First-principles data

| Crystal | Symmetry | System | Theory | Remark | Result | measured |
|---|---|---|---|---|---|---|
| thallium carbonate (Tl2CO3) | C2/m | +3% (010) biaxial strain | PBEsol | - | energy relative to the unstrained cell 3.170 meV/atom; mean in-plane stress, positive in tension 1.161 GPa | - |
| Ag2SnCSiO7 | P21/m | - | PBE | doubtful: it includes the strain energy of another functional's geometry | formation energy -1.33 eV per atom | - |
| KLaTi2O6 | P4/mmm | - | PBE | - | volume 12.2 Å³ per atom | - |
| Y4As2Te3 | P-6m2 | - | PET-MAD-S 1.6+D3(BJ) (machine-learned potential) | - | lowest optical phonon at the zone centre (negative if imaginary) -55.29 cm⁻¹ | - |
| W3NbS4Te4 | Pm | -1.2% (010) biaxial strain | PBE+D3(BJ) | - | volume 21.2 Å³ per atom | - |
| WSiC2 | R3m | - | MACE-MPA-0 (machine-learned potential) | without LO-TO splitting | highest zone-center phonon frequency 699 cm⁻¹ | - |
| defect chalcopyrite cadmium gallium telluride | - | - | LDA | - | hole mass (harmonic mean over directions) 0.191 m_e | - |
| Sr2SnMnO6 | P4/mmm | - | r²SCAN | not the ground state; doubtful | density of states within about 0.2 eV of the Fermi level 0.089 states/eV per atom; spin polarisation near the Fermi level -36.48 % | - |
| Ta2VN3 | P-6 | -1.5% (0001) biaxial strain | LDA | - | strain normal to the (0001) plane 0.721 % | - |
| lithium niobite (LiNbO2) | P63/mmc | at p = 3 GPa | HSE06@PBE | - | calculated smallest direct gap 2.433 eV | - |
| Pt3Ir5Si4 | P3m1 | - | PBE | doubtful: it includes the strain energy of another functional's geometry | formation energy -0.41 eV per atom | - |
| CCTO (calcium copper titanate) | - | +1.5% (001) biaxial strain | PBE | - | largest spin moment on one atom 0.558 μB; energy relative to the unstrained cell 5.473 meV/atom; mean in-plane stress, positive in tension 5.829 GPa | unstrained CaCu3Ti4O12 (Im-3): ordered moment 0.796 μB (for Cu, 2 K, four-circle neutron diffraction) |
| ordered Mg0.5Zn0.5O | P3m1 | uniaxial strain ε = +3.6% along [0001] | PBE | - | volume 12.5 Å³ per atom | - |
| LiAc4HgGe2 | R-3m | +3% uniaxial strain along [0001] | rev-vdW-DF2 | - | density of states within about 0.2 eV of the Fermi level 0.993 states/eV per atom | - |
| CuBSe2 | Cm | at p = 5 GPa | PBEsol | - | lattice constant a 7.876 Å; lattice constant b 3.226 Å; lattice constant c 5.990 Å; density 5.874 g/cm³; mean distance to the nearest neighbour 2.000 Å; mean distance from the Cu site to its 7 nearest neighbours 2.567 Å | - |
| Cd2Zn2Se3Te | Pmm2 | - | PBE | - | lattice constant a 4.268 Å; lattice constant b 8.589 Å; lattice constant c 6.106 Å; density 5.343 g/cm³; mean distance to the nearest neighbour 2.569 Å; shortest distance from Te to its first shell of neighbours 2.673 Å | - |
| TeMoO6 | P4mm | on the lattice of WMoO6 | PET-OMAD-S (machine-learned potential) | without LO-TO splitting | highest zone-center phonon frequency 1007 cm⁻¹ | - |
| FePd | Pm-3m | - | PBEsol | not the ground state | net magnetic moment 1.69 μB per atom | FePd (disordered fcc, Fm-3m): saturation moment per atom 1.5 μB (298 K, atomically disordered) |
| ordered Al0.5Ga1.5O3 | Cm | - | optB88-vdW | - | calculated band gap 2.70 eV | Al0.5Ga1.5O3 (alloy, monoclinic beta, C2/m): band gap 5.15 eV (film, XPS energy loss onset) |
| PbSn2O3 | P4/nmm | uniaxial strain ε = +0.75% along [001] | PBE0@PBE | - | calculated smallest direct gap 2.689 eV | - |
| ordered CaZr0.5Ti0.5O2S | I4mm | using the Pb2ZrTiO4S2 cell parameters | HSE06 | - | calculated band gap 3.16 eV | - |
| Ruddlesden–Popper Sr3Co2O5Cl2 | - | uniaxial strain ε = -0.75% along [110] | r²SCAN | doubtful | net magnetic moment 0.56 μB per atom | - |
| ordered MoS0.5Se1.5 | P-3m1 | - | LDA | - | calculated band gap 0.46 eV | - |
| CdI2-type platinum diselenide | - | +3% (0001) biaxial strain | LDA | - | density of states within about 0.2 eV of the Fermi level 0.250 states/eV per atom; energy relative to the unstrained cell 22.11 meV/atom; mean in-plane stress, positive in tension 6.048 GPa | - |